Computed values

* AuCuMgSc (F$\bar{4}$3m): DFT (r2SCAN) volume 17.2 Å3/atom
* BiCa$_2$MgN (P4/mmm): DFT (LDA) volume 20.1 Å3/atom
* ClPbTeTl (R3m): vdW-DF-cx volume 33.2 Å3/atom
* AlCdN$_3$Si (P2$_1$): DFT-PBEsol volume 11.3 Å3/atom
* CuTlTe2 (I-42d), -0.5% biaxial strain in the (001) plane: hybrid DFT (HSE06) volume 31.3 Å3/atom
* AgBaGe$_3$ (Fmm2): PET-MAD-S 1.6 (machine-learned potential) volume 23.1 Å3/atom
* Ga$_2$LaSc (P4/mmm), [001] axis strained uniaxially by -0.5%: PET-MAD-S 1.6 (machine-learned potential) volume 22.4 Å3/atom
* ordered Zn$_{0.25}$Cd$_{0.5}$Hg$_{0.25}$Se (Cm): hybrid DFT (HSE06) volume 27.6 Å3/atom
* BV (Pnma): DFT (r2SCAN) volume 9.0 Å3/atom; vs experiment: BV (Cmcm): volume = 9.43 Å³/atom (diffraction)
* CdZnGe2Bi4 (I-4): DFT-PBEsol volume 32.7 Å3/atom
* PdRu$_7$Si$_4$ (I$\bar{4}$2m): DFT-PBEsol volume 14.5 Å3/atom
* BaAuIn (P-6m2): hybrid DFT (HSE06) volume 31.4 Å3/atom
* Ga$_4$N$_3$P (P3m1): DFT (r2SCAN) volume 13.3 Å3/atom
* ZrW2SSe5 (P3m1): rVV10 volume 22.2 Å3/atom
* H$_6$RhY (R$\bar{3}$m): DFT-PBEsol volume 7.9 Å3/atom
* MoSSe (Cm), (100) in-plane biaxial strain of +1.5%: rVV10 volume 20.3 Å3/atom